First-principles data

tetragonal Sr₂ZrHfO₆ [P4/mbm, tetragonal] | PBE | volume 14.1 Å³ per atom
rhombohedral Hf₂ZrTiO₈ [R3m, rhombohedral], external pressure of 2 GPa | r2SCAN | volume 10.4 Å³ per atom
W3Ge2Si4 [Cm] | PET-OMat-S (machine-learned potential) | volume 14.2 Å³ per atom
Fe3Co4PtPd4 [Pmm2] | SevenNet-0 (machine-learned potential) | volume 13.2 Å³ per atom
TaMoTe4 [P-6m2] | LDA | volume 24.2 Å³ per atom
CuSbF4 [Cmmm], at 2 GPa | PW91 | volume 14.7 Å³ per atom
Mg2SnSiO6 [R3] | rigid-ion Morse (force field) | volume 10.3 Å³ per atom
B2 CoAl [Pm-3m], +0.75% uniaxial strain along [001] | PBEsol | volume 11.3 Å³ per atom
monoclinic ScAlN₂ [Cm, monoclinic] | PBEsol | volume 12.1 Å³ per atom
anatase (titanium dioxide) | PET-OMAD-S (machine-learned potential) | volume 11.3 Å³ per atom; vs experiment: volume 11.36 Å³/atom (diffraction)
orthorhombic GaScN₂ [Pmc2₁, orthorhombic] | SevenNet-l3i5 (machine-learned potential) | volume 13.2 Å³ per atom
CoNiSn2 [Pnnm] | BLYP | volume 18.5 Å³ per atom
palladium | PBEsol | volume 14.5 Å³ per atom; vs experiment: volume 14.75 Å³/atom (diffraction)
trigonal Ga₂NAs [P3m1, trigonal] | PBE | volume 17.6 Å³ per atom
trigonal Cu₂SSe [P3m1, trigonal], (0001) biaxial strain, ε = -1.5% | BLYP | volume 19.7 Å³ per atom
L12 Pt₃In [Pm-3m, cubic] | MACE-MPA-0 (machine-learned potential) | volume 16.7 Å³ per atom; vs experiment: volume 15.86 Å³/atom (diffraction)